Calculated properties

Within MACE-MPA-0 (machine-learned potential), Nd2GaScO6 (P4/mmm, no. 123) (at p = 10 GPa) is found to have a volume of 12 Å3/atom.

ZrSi3O8 (C2/m, no. 12) was studied in MACE-MPA-0 (machine-learned potential), where its volume equals 9 Å3/atom.

Within SevenNet-l3i5 (machine-learned potential), InGaO3 (I4/mcm, no. 140) (at p = 12 GPa) is found to have a volume of 10 Å3/atom. Experiment gives InGaO3 (P63/mmc) at ambient pressure a volume of 11.42 Å³/atom (diffraction).

LuYTa2O8 (C2, no. 5) was studied in DFT-r2SCAN, where its volume equals 12 Å3/atom.